DFT results

hybrid DFT (HSE06) run on H-LaBO3 [P21/m] finished: volume = 12.9 Å³ per atom [lab value: volume = 12.86 Å³/atom (diffraction)]
r²SCAN+rVV10 run on C2H6SeSCl2 [P2_1] finished: volume = 13.8 Å³ per atom [lab value: volume = 13.97 Å³/atom (100 K, diffraction)]
DFT (r2SCAN) run on YNb2O5N [P21/c] finished: volume = 12.3 Å³ per atom
r²SCAN+U run on NaMnVO4 [Pnma] finished: volume = 12.4 Å³ per atom [lab value: volume = 12.49 Å³/atom (293 K, diffraction)]
DFT (r2SCAN) run on Cu2ZrSn [P6_3/mmc] finished: volume = 16.8 Å³ per atom
DFT (r2SCAN) run on Sr3Hf2O7 [Ccce] finished: volume = 14.6 Å³ per atom
DFT (r2SCAN) run on ScCo3B2 [P6/mmm] finished: volume = 10.1 Å³ per atom [lab value: volume = 10.27 Å³/atom (diffraction)]
DFT (r2SCAN) run on Hf3Ga5 [Cmcm] finished: volume = 17.2 Å³ per atom
DFT (r2SCAN) run on Mg2GeSiN4 [I-42m] finished: volume = 11.0 Å³ per atom
hybrid DFT (HSE06) run on ScCrTeO6 [P321] finished: volume = 11.1 Å³ per atom
DFT (r2SCAN) run on LuAl [Pbcm] finished: volume = 21.8 Å³ per atom
r²SCAN+U run on BaFeF4 [Cmc2_1] finished: volume = 15.2 Å³ per atom [lab value: volume = 15.33 Å³/atom (diffraction)]
DFT (r2SCAN) run on Mn3Co4Si [Im-3m] finished: volume = 11.2 Å³ per atom
DFT (r2SCAN) run on FeCo3Ni3 [R3m] finished: volume = 10.8 Å³ per atom
r²SCAN+rVV10 run on GaTeCl [Pnnm] finished: volume = 28.7 Å³ per atom [lab value: volume = 28.80 Å³/atom (diffraction)]
DFT (r2SCAN) run on Th2CuB10 [Pbam] finished: volume = 10.3 Å³ per atom
r²SCAN+U run on CaMn16O32 [P1] finished: volume = 11.1 Å³ per atom
r²SCAN+rVV10 run on NaBaBO3 [C2/m] finished: volume = 13.3 Å³ per atom [lab value: volume = 13.51 Å³/atom (diffraction)]
DFT (r2SCAN) run on Zn2TiON2 [P2_1] finished: volume = 12.0 Å³ per atom
r²SCANh run on Ca2NbO4 [Pbam] finished: volume = 12.8 Å³ per atom
DFT (r2SCAN) run on Sm3IrGe2 [Pnma] finished: volume = 24.4 Å³ per atom
DFT (r2SCAN) run on KNaMg2Si4O10F2 [C2/m] finished: volume = 12.1 Å³ per atom [lab value: volume = 12.02 Å³/atom (diffraction)]
DFT (r2SCAN) run on FeCo2Al4 [I4/mmm] finished: volume = 13.0 Å³ per atom
r²SCANh run on Bi3SbO7 [P-1] finished: volume = 14.9 Å³ per atom [lab value: volume = 14.88 Å³/atom (diffraction)]
DFT (r2SCAN) run on Zr3Pd4Bi4 [P-43m] finished: volume = 24.3 Å³ per atom
DFT (r2SCAN) run on CsCl-type LuRh finished: volume = 18.6 Å³ per atom [lab value: volume = 18.53 Å³/atom (diffraction)]
DFT (r2SCAN) run on Heusler LiNi2Ge finished: volume = 11.1 Å³ per atom
DFT (r2SCAN) run on Rh2MnAl [Fm-3m] finished: volume = 13.6 Å³ per atom
DFT (r2SCAN) run on Ti3CSb [Cmcm] finished: volume = 15.3 Å³ per atom
DFT (r2SCAN) run on FeB-type MnB finished: volume = 8.3 Å³ per atom [lab value: volume = 8.58 Å³/atom (diffraction)]
r²SCAN+U run on Ba3FeO5 [Pnma] finished: volume = 17.6 Å³ per atom
DFT (r2SCAN) run on NbB [Fmmm], no spin finished: volume = 11.8 Å³ per atom [lab value: NbB (Cmcm): volume = 11.39 Å³/atom (diffraction)]